Simulation summary

Compound; Space group; System; observed; Method; Remark; Result
GeSnC; I-4m2; -; -; DFT (LDA); -; density of electronic states g(E) within roughly 0.2 eV on either side of the Fermi level 0.290 states/eV per atom
tetragonal Br₅ClHfRb₂; I4mm; -; -; DFT-PBEsol; doubtful; electron effective mass m* 1.20 mₑ
trigonal Al₂Ga₂NP₃; P3m1; -; -; hybrid DFT (HSE06); -; calculated E_gap 0.92 eV
orthorhombic Gd₄PSnTe₂; Imma; C2/m order with 62% unlike pairs; -; PET-OMat-S (machine-learned potential); -; heat of formation -1.27 eV per atom
orthorhombic Ba₂Cu₃O₅ (barium copper oxide); Immm; -; -; DFT (r2SCAN); -; heat of formation -1.62 eV per atom
MnO₃Ti-II; -; -; MnO3Ti (R-3): volume 10.89 Å³/atom (diffraction); DFT (r2SCAN); -; cell volume per atom 10.7 Å³ per atom
monoclinic HLuOSe; P2₁/m; -; -; SevenNet-0 (machine-learned potential); without LO-TO splitting; highest Γ-point phonon frequency 3618 cm-1
Sc2Rh4ZnAl; R-3m; on the lattice of Sc2Rh4ZnSn; -; HSEsol; -; density of electronic states g(E) within roughly 0.2 eV on either side of the Fermi level 0.257 states/eV per atom
NiAs-type PtSn; P6₃/mmc; +3.6% shear strain between [11-20] and [1-100]; unstrained PtSn (B8_1, P63/mmc): band gap 0 eV (a metal, no gap); DFT (r2SCAN); -; calculated E_gap 0.00 eV
triclinic ordered Zr₀.₅Ti₀.₅Se₃; P-1; -; -; SevenNet-0 (machine-learned potential); doubtful: it includes the strain energy of another functional's geometry; heat of formation -0.94 eV per atom
BaYPdNiO5; P4mm; at 7.5 GPa; -; MACE-MPA-0 (machine-learned potential); -; cell volume per atom 12.8 Å³ per atom
orthorhombic In-Sn-Bi compound InSnBi; Pnma; -; -; hybrid DFT (HSE06); -; density of electronic states g(E) within roughly 0.4 eV on either side of the Fermi level 0.471 states/eV per atom
tetragonal Hf-Nb-Ru-Ni compound HfNbRuNi; P4mm; -; -; SevenNet-l3i5 (machine-learned potential); -; "c44 4.36 GPa; polycrystalline Poisson's ratio ν (Hill average) 0.467"
triclinic MnC₁₈N₅H₁₆O₄; P-1; +1.5% uniaxial strain along [001]; -; rVV10; "doubtful: the cell isn't fully relaxed; without LO-TO splitting"; highest Γ-point phonon frequency 3121 cm-1
rhombohedral Nb-Ru-Al compound Nb₃Ru₄Al; R-3m; -; -; PET-MAD-S 1.6 (machine-learned potential); -; lowest ω_opt(Γ) (< 0 if imaginary) 116.7 cm-1
cubic Fe-Mn-Pd compound Fe₂MnPd; Fm-3m; at 15 GPa; -; MS-PBEl; -; cell volume per atom 11.8 Å³ per atom
tetragonal KLiCrO₄ (potassium lithium chromium oxide); I-4; -1% biaxial strain in the (001) plane; -; HSE03; -; electron effective mass m* 4.23 mₑ
triclinic C₁₀H₆Br₂N₂O₄; P-1; -; -; HSE06+D3; -; calculated E_gap 2.33 eV
CrMn2Co; Fm-3m; +1.6% biaxial strain in the (110) plane; -; PET-OMat-S (machine-learned potential); -; cell volume per atom 12.2 Å³ per atom
rhombohedral CsTcI₆ (cesium technetium iodide); R-3m; -; -; DFT (LDA); -; density of electronic states g(E) within roughly 0.2 eV on either side of the Fermi level 1.609 states/eV per atom
triclinic C₆H₁₂O₆Re₂S₂; P-1; at 4 GPa; -; r2SCAN+rVV10; -; "longest C bond length in the first coordination shell 1.094 Å; (V − V0)/V0 -14.59 %"
orthorhombic BrLuO; Pmmn; on the lattice of ScOBr; -; HSE06+D3(BJ); doubtful; directionally averaged hole effective mass (harmonic mean) 0.712 mₑ
monoclinic SnPt₃Te₈ (tin platinum telluride); P2/m; -3% biaxial strain in the (010) plane; -; DFT (r2SCAN); -; "cell parameter a 6.837 Å; b-axis lattice constant 4.132 Å; length of lattice vector c 11.32 Å; crystallographic density Dx 8.954 g/cm^3; mean NN distance 2.708 Å; shortest Sn nearest-neighbour distance 2.863 Å"
cubic F₄Ge; I-43m; at 2 GPa; -; HSE06+D3; -; "calculated minimum vertical band gap 8.239 eV; median energy of optical transitions 16.32 eV"
tetragonal ordered Sn₀.₅Ge₃.₅C; I-4m2; -0.75% uniaxial strain along [100]; -; GFN1-xTB (tight binding); -; "density of electronic states g(E) within roughly 0.2 eV on either side of the Fermi level 0.198 states/eV per atom; E_strain -0.256 meV atom⁻¹; tension-positive uniaxial stress 0.058 GPa"
TiTa2Mo6; P-31m; -; -; DFT-PBEsol; -; heat of formation -0.12 eV per atom
tetragonal V₄Fe₅Ge (vanadium iron germanide); P4/mmm; -; -; PET-OMat-S (machine-learned potential); -; heat of formation -0.13 eV per atom
rhombohedral HgInPSe; R3m; -; -; SOGGA; -; heat of formation -0.19 eV per atom
TiNi4Al5; P4/mmm; +1% biaxial strain in the (001) plane; -; DFT (LDA); -; density of electronic states g(E) within roughly 0.2 eV on either side of the Fermi level 0.502 states/eV per atom
tetragonal Sc-Pt-Zn compound Sc₄Pt₃Zn; P4/mmm; +1.6% biaxial strain in the (001) plane, other dimensions held; -; DFT (r2SCAN); -; "mean NN distance 2.874 Å; shortest Sc nearest-neighbour distance 2.862 Å; longest Sc bond length in the first coordination shell 3.388 Å"
ZrSiO4; R-3m; -; ZrSiO4 (I41/amd): volume 10.97 Å³/atom (diffraction); SevenNet-l3i5 (machine-learned potential); -; cell volume per atom 9.6 Å³ per atom
hexagonal WS₂ (tungsten sulfide); P-6m2; at 3 GPa; WS2 (R3m) at ambient pressure: volume 17.74 Å³/atom (diffraction); rev-vdW-DF2; -; cell volume per atom 18.6 Å³ per atom